* B2ReTi2 (P4/mbm): BEEF-vdW average DOS within approximately ±0.2 eV of the Fermi level 0.261 states/eV per atom
* B11 CuTi, -3% (110) biaxial strain: SevenNet-l3i5 (machine-learned potential) E_strained − E_unstrained 20.68 meV per atom, average of the two in-plane principal stresses (tension taken as positive) -7.981 GPa
* AgPdSn4 (P4/mmm): WC average DOS within approximately ±0.2 eV of the Fermi level 0.423 states/eV per atom
* BrIn (Fm-3m): r2SCAN volumetric mass density 4.445 g/cm3, ⟨dNN⟩ 3.313 Å, a 6.626 Å, mean bond length between the In site and its 6 nearest neighbours 3.313 Å [observed: BrIn (orthorhombic, Cmcm): density = 4.96 g/cm³ (298 K)]
* Br3F4IRb4 (Amm2): GW (G0W0@r2SCAN) calculated VBM–CBM gap 5.25 eV
* Au8CrZr (P4/m): PBEsol elastic Debye temperature θD 212.9 K
* Ir2RhV (P4/mmm), -1% (110) biaxial strain: optB88-vdW atomic volume 13.8 A^3/atom
* Ba3SrHf2SeS7 (P1): r2SCAN static εr 9.6
* AuKPRb (P2_1/m): HSE06 effective mass of electrons 0.32 mₑ
* Ge2Mn3Sn (P6/mmm): rSCAN average DOS within approximately ±0.2 eV of the Fermi level 0.399 states/eV per atom, spin polarisation near the Fermi level -25.79 %, largest atomic spin magnetic moment 2.430 μ_B
* HfTi3N2 (Imma): HSE12+SOC calculated VBM–CBM gap 0.00 eV
* AuKP2 (Cm): PBEsol (remark: without LO-TO splitting) top zone-centre optical mode 471 cm⁻¹
* chalcopyrite AgInSe2 (I-42d): HSE06 calculated VBM–CBM gap 0.94 eV [observed: band gap = 1.24 eV (chalcopyrite, 300 K)]
* moissanite-6H (CSi): MEAM (force field) atomic volume 10.4 A^3/atom [observed: volume = 10.36 Å³/atom (6-layer polytype, diffraction)]
* P2Rb2Si (Ibam), lattice parameters set to K2SiP2 values: r2SCAN lowest q = 0 optical phonon frequency ν_opt (minus sign if imaginary) 62.70 cm⁻¹, average electronic part of the relative permittivity 5.138, n∞ (orientational average) 2.267
* AlCl2I (C2/m), lattice parameters set to GaCl2I values: r2SCAN+D3(BJ) lowest q = 0 optical phonon frequency ν_opt (minus sign if imaginary) 35.51 cm⁻¹
* LaPrPt10 (Immm): PET-OMat-S (machine-learned potential) ΔHf -0.76 eV atom⁻¹
* TaNbAsSb (Pc): PBEsol lowest q = 0 optical phonon frequency ν_opt (minus sign if imaginary) 81.00 cm⁻¹
* FeRbSe2 (I-4m2): WC (remark: not the ground state) average DOS within approximately ±0.2 eV of the Fermi level 0.948 states/eV per atom, Fermi-surface average of vF 2.797 10⁵ m/s, spin polarisation near the Fermi level -31.53 %, largest atomic spin magnetic moment 2.097 μ_B [observed: FeRbSe2 (C2/c): ordered moment = 2.66 μB (for Fe, moment perpendicular to chain)]
* Y2LuInO (P4/mmm), at 15 GPa: PBEsol atomic volume 18.1 A^3/atom
* AsRhS (P2_13): PBEsol (remark: without LO-TO splitting) top zone-centre optical mode 380 cm⁻¹
* InScAl3N5 (R3m): HSE06 calculated VBM–CBM gap 2.74 eV
* BaAl2O4 (P6322), +3.6% shear strain between [1-100] and [0001]: rigid-ion Morse (force field) E_strained − E_unstrained 0.365 meV per atom, stress in shear 0.252 GPa
* N2TiW (P-6m2): PBEsol+DMFT maximum long-time d-shell magnetic moment in the paramagnetic phase 0.055 μ_B, largest instantaneous d-shell magnetic moment 1.442 μ_B, quasiparticle mass enhancement 1.058
* Al3Ru2Zn (Cmmm), lattice parameters set to Ru2AuAl3 values: r2SCAN-L calculated VBM–CBM gap 0.00 eV
* Al2GaN3 (Imm2), -1% (001) biaxial strain: HSE06 calculated direct gap Eg,dir 4.650 eV [observed: Al2GaN3 (alloy, P63mc): band gap = 4.87 eV (film, optical transmittance and reflectance)]
* GeS4Si3Ti4 (I-42m): OFR2 ΔHf -1.04 eV atom⁻¹
* Sr2Zn4AlGaGe2 (Amm2): PBEsol+D3(BJ) atomic volume 18.9 A^3/atom
* AlCuIrNi (F-43m): PBEsol ΔHf -0.38 eV atom⁻¹
* GeLaNaO4 (P4/nmm): r2SCAN ΔHf -2.53 eV atom⁻¹
* Ca3In2Sn (Cmmm): HSE06 ΔHf -0.54 eV atom⁻¹
* AlAs2In3P2 (Amm2): HSE06 calculated direct gap Eg,dir 1.292 eV